Simulation summary

r2SCAN predicts that ZnSe has a net magnetic moment of 0.00 μB per atom.
HSE06 gives Th₃AsN₃ (R3m, No. 160) a calculated band gap of 1.55 eV.
r2SCAN gives ScNi₂Si₂ (I4/mmm, No. 139) a shear modulus of 67.9 GPa and a Young's modulus of 178 GPa.
r2SCAN gives ScCu₂Si₂ (I4/mmm, No. 139) a density of 5.23 g/cm³, an energy above competing phases of -35 meV/atom, a cohesive energy of 4.76 eV/atom and a states at Fermi level of 0.20 per eV per atom.
r2SCAN predicts that Na₂Sb₄O₇ (C2/c, No. 15) has a bulk modulus of 23 GPa.
r2SCAN predicts that SiPN₃ (Pmn2₁, No. 31) has a shear modulus of 117 GPa and a Young's modulus of 279 GPa.
derived from r2SCAN and from the RPA on formation and cohesion (on r2SCAN's orbitals) gives Ta5Ge3 (I4/mcm) an excess of the RPA's formation energy over the functional's of -0.012 eV per atom.
r2SCAN predicts that the (210) C15 HfCo₂ surface has a surface energy of 2.63 J/m².
r2SCAN predicts that MnSc₂Se₂S₂ (Imma, No. 74) has a formation energy of -1.78 eV per atom.
G0W0 from r2SCAN gives LaMoN₃ (C2/c, No. 15) a calculated excess of the least direct gap over the band gap by G0W0, before the exciton of 0.04 eV.
HSE06 predicts that Na₂Mo₃Te₃O₁₆ (C2, No. 5) has a calculated band gap of 3.72 eV. As measured, it has a band gap of 2.95 eV.
r2SCAN predicts that HgInPSe (R3m, No. 160) has a net magnetic moment of 0.00 μB per atom.